Computed values

| Formula | Space group | Case | observed | Method | Remark | Result |
|---|---|---|---|---|---|---|
| (221) USi3 surface | Pm-3m | - | - | DFT (r2SCAN) | - | surface energy σ 1.7 J m-2 |
| NiH | Fm-3m | (100) surface, no spin | - | DFT (r2SCAN) | - | surface energy σ 1.4 J m-2 |
| RhOF | P21/c | - | - | DFT (r2SCAN) | - | V/N 11 Å^3/atom |
| CsZr3TiN5 | R3m | - | - | r²SCAN+rVV10 | - | E_f -1.7 eV atom⁻¹ |
| Sc5Sn4O8F7 | P1 | - | - | r²SCAN+rVV10 | - | E_f -3.2 eV atom⁻¹ |
| Pd/Pt(111) under +2% strain at 240 °C | - | - | - | RPBE | - | lowest energy of exchange with the subsurface layer -0.02 eV; energy of adsorption of CO on the surface -1.55 eV |
| paralaurionite (Pb(OH)Cl) | - | - | density 6.05 g/cm³ (paralaurionite, single crystal, 288 K, specific gravity) | r²SCAN+rVV10 | - | density 6.23 g/cm^3; energy relative to competing phases -36 meV atom⁻¹ |
| AlSb with 10^18.7 zinc dopant atoms per cubic centimetre, synthesized at 700 °C with the anion share set to 0.9 | - | - | - | HSE (33% exact exchange) with PBEsol spin-orbit shift | - | acceptor binding energy 0.0337 eV |
| Na2ZrP2 | P-3m1 | - | - | DFT (r2SCAN) | - | V/N 21 Å^3/atom |
| MgO: MgO with 1 C and 2 O added, and 2 Mg removed, in charge state −2, structure 45e8af | - | - | - | Our DFT code (PBEsol) | - | energy relative to the starting structure -3.24 eV |
| LaRhSi | P213 | (110) surface | - | r²SCAN+rVV10 | - | WF 2.7 eV |
| MoS2 with 10^15.7 phosphorus dopant atoms per cubic centimetre, synthesized at 675 °C with the anion share set to 1 | - | - | - | VASP (PBEsol with hybrid band edges) | - | log₁₀ of the hole density in cm⁻³ 15.08; acceptor binding energy 0.250 eV; chemical potential excess over saturation 0.753 eV |
| NaErSe2 | R-3m | interstitial H | - | r²SCAN, against HSE06's band edges | 4f levels left out | energy separation between the deepest defect level and the nearest band edge 1.29 eV; donor ionization energy 1.29 eV; acceptor level above the VBM 1.42 eV |
| YScAu | Pnma | - | - | DFT (r2SCAN) | - | V/N 24 Å^3/atom |
| inverse perovskite Ba3PbO | - | - | volume 32.54 Å³/atom (diffraction) | r²SCAN+rVV10 | - | V/N 32 Å^3/atom |
| ThIrSi3 | I4mm | - | - | DFT (r2SCAN) | - | V/N 18 Å^3/atom |
| TbNi2Sb2 | P4/nmm | - | - | DFT (r2SCAN) | - | E_f -0.6 eV atom⁻¹ |
| Ni4SiP | P-6 | - | - | DFT (r2SCAN) | - | density 7.47 g/cm^3; energy relative to competing phases 13 meV atom⁻¹; E_coh per atom 4.96 eV atom⁻¹; DOS at the Fermi level 0.36 per eV per atom |
| Pb3TiO6 | R3 | - | - | hybrid DFT (HSE06) | - | computed band gap Eg 2.4 eV |
| LiZnVS4 | I-4 | - | - | r²SCAN+rVV10 | - | density 2.76 g/cm^3; E_coh per atom 3.88 eV atom⁻¹ |
| (0001) LuSI surface | R-3m | - | - | r²SCAN+rVV10 | - | surface energy σ 0.1 J m-2 |
| BaAuH | P63/mmc | (11-20) surface | - | r²SCAN+rVV10 | - | surface energy σ 0.5 J m-2 |
| (210) YIrGa surface | Pnma | - | - | RPBE | - | ΔE_C (RPBE) 2.78 eV; ΔE_O (RPBE) -0.90 eV; RPBE adsorption energy of C relative to that of O 3.68 eV |
| CaCuAs | P63/mmc | - | - | hybrid DFT (HSE06) | - | computed band gap Eg 0.5 eV |